First-principles data

According to DFT-PBEsol, IrCuAl4 [C2/m, no. 12] has a bulk elastic modulus of 143 GPa.
According to r2SCAN+rVV10, Cs4TeSe [P4/mmm] has a cell volume per atom of 53.4 A^3/atom.
At the hybrid DFT (HSE06) level, CdGa2S4 [P-42m] (remark: without LO-TO splitting) shows a highest phonon wavenumber at q = 0 (without LO–TO splitting) of 353 cm⁻¹. In experiments on CdGa2S4 (I-4), the highest zone-centre phonon is 367 cm⁻¹ (infrared reflectivity).
At the hybrid DFT (HSE06) level, MgGa2GeN4 [I-42m] (remark: without LO-TO splitting) shows a highest phonon wavenumber at q = 0 (without LO–TO splitting) of 745 cm⁻¹.